MgCu4S5 (space group I-4) by PET-MAD-S 1.6 (machine-learned potential) => lowest optical phonon at the zone centre (negative if imaginary) 89.13 cm⁻¹
wurtzite ZnS (space group P63mc), -1.6% biaxial strain in the (0001) plane by PBEsol (remark: without LO-TO splitting) => highest zone-center phonon frequency 343 cm-1; vs expt.: unstrained ZnS (F-43m): highest zone-centre phonon 276.9 cm⁻¹ (inelastic neutron scattering at room temperature)
half-Heusler TiNiGe by PBEsol (remark: without LO-TO splitting) => highest zone-center phonon frequency 291 cm-1
Pt<sub>2</sub>Ge (platinum germanide) (space group P6<sub>3</sub>/mmc) by PBEsol => formation energy -0.24 eV/atom
Mg5Zn3O8 (space group R3m), +1% biaxial strain in the (0001) plane by rigid-ion Morse (force field) => energy relative to the unstrained cell 2.167 meV/atom, mean in-plane stress, positive in tension 3.628 GPa
K5LiS3 (space group P-62m) by PET-MAD-S 1.6+D3(BJ) (machine-learned potential) (remark: without LO-TO splitting) => highest zone-center phonon frequency 428 cm-1
NiI<sub>2</sub> (nickel iodide) (space group C2/m), uniaxial strain ε = -0.8% along [100] by rVV10 => net magnetic moment 0.00 μB/atom
Zn<sub>3</sub>InGaO<sub>6</sub> (zinc indium gallium oxide) (space group R3m) by LDA (remark: doubtful: it includes the strain energy of another functional's geometry) => formation energy -1.62 eV/atom